HSE06 run on Np (P4/nmm), +2% biaxial strain in the (001) plane finished: theoretical band gap = 0.00 eV [measured: unstrained Np (β, P4/nmm): band gap 0 eV (metallic, no gap)]
r2SCAN run on WAs (Cmcm), +3% biaxial strain in the (001) plane finished: volume = 16.2 Å³/atom
r²SCAN+D3(BJ) run on Bi3 S9 Sb2 Sc1 (P3m1, No. 156) finished: formation energy = -0.69 eV/atom
r2SCAN run on L12 PdCu3 (Pm-3m) finished: elastic constant C44 = 81.30 GPa, Poisson's ratio (Hill average) = 0.358, longitudinal speed of sound in a polycrystal = 4.909 km/s, transverse speed of sound in a polycrystal = 2.309 km/s, elastic Debye temperature = 334.5 K [measured: PdCu3 (Fm-3m): Debye temperature 323 K (calorimetric, disordered)]
LDA run on C1 Co1 N2 (P6₃/mmc, No. 194) finished: density of states within about 0.2 eV of the Fermi level = 0.332 states/eV per atom
rVV10 run on C₆H₉N₃S₂ (P2₁, No. 4) (remark: doubtful) finished: hole mass (harmonic mean over directions) = 3.627 m_e
HSE06 run on Ag1 Ga4 Ni1 (P4/mmm, No. 123), uniaxially strained by -3% along [001] finished: theoretical band gap = 0.00 eV
MACE-MPA-0 (machine-learned potential) run on Cr6 Pd1 Ru1 (Pm3̄, No. 200) finished: volume = 12.4 Å³/atom
optPBE-vdW run on delafossite GaCuO₂ (R3̄m, No. 166) finished: theoretical smallest direct gap = 1.512 eV [measured: GaCuO2 (Pna21): band gap 1.47 eV (powder, diffuse reflectance absorption edge)]
r2SCAN run on Mo1 O12 W3 (Pmm2, No. 25), at 12 GPa finished: volume = 13.2 Å³/atom
PBEsol run on Ti2Co3Cu2 (R3m) finished: magnetic moment = 0.26 μB/atom
PBEsol run on As3 I2 Na1 O4 (Amm2, No. 38), at 4 GPa finished: electron effective mass = 0.28 m_e
r²SCAN-L run on As1 S3 Sn1 (R3̄, No. 148), using the SnPS₃ cell parameters finished: theoretical band gap = 0.92 eV
PBEsol run on CoIr3Ge2 (P3m1) finished: density = 15.49 g/cm³, mean distance to the nearest neighbour = 2.459 Å, lattice constant a = 4.103 Å, lattice constant c = 11.49 Å, mean distance from the Ir site to its first shell of neighbours = 2.776 Å
EAM (force field) run on Cu3 Pt2 (I4/mmm, No. 139) (remark: doubtful: it relaxed to a cell whose proportions differ from the given one's by over 8%; without LO-TO splitting) finished: highest zone-center phonon = 254 cm-1
LDA run on TiRh (P4/mmm), +1.5% uniaxial strain along [001] finished: theoretical band gap = 0.00 eV [measured: unstrained TiRh (phase not stated): band gap 0 eV (a metal, no gap)]
PET-OMat-S (machine-learned potential) run on Au2 Ba2 Cd1 Mg4 Zn1 (P4mm, No. 99) finished: volume = 26.9 Å³/atom
PET-MAD-S 1.6 (machine-learned potential) run on Bi3 Co2 La9 Ni1 (P3̄m1, No. 164), uniaxially strained by +1.2% along [11̄00] finished: energy relative to the unstrained cell = 0.555 meV/atom, uniaxial stress, positive in tension = 0.495 GPa
HSE06 run on Ga2 Mg1 Se3 Te1 (P1, No. 1), ordering with P1 symmetry, 42% of pairs unlike finished: formation energy = -0.83 eV/atom
r2SCAN run on Ca2Y3ScO8 (Cm) finished: volume = 13.6 Å³/atom
r2SCAN run on InAuAs2 (C2/m), -0.8% biaxial strain in the (001) plane finished: density of states within about 0.2 eV of the Fermi level = 0.229 states/eV per atom, mean Fermi velocity = 9.104 10⁵ m/s, energy relative to the unstrained cell = 1.155 meV/atom, mean in-plane stress, positive in tension = -0.949 GPa
v2-sregTM run on Ge2 Nb1 Ta2 Zr1 (P4mm, No. 99) finished: density of states within about 0.2 eV of the Fermi level = 0.436 states/eV per atom
optB88-vdW run on Ge1 O3 Sn1 (P2₁/m, No. 11) finished: electron effective mass = 0.45 m_e
LDA run on Al1 Ga1 Ni6 Si4 (P6/mmm, No. 191) (remark: doubtful: it includes the strain energy of another functional's geometry) finished: formation energy = -0.52 eV/atom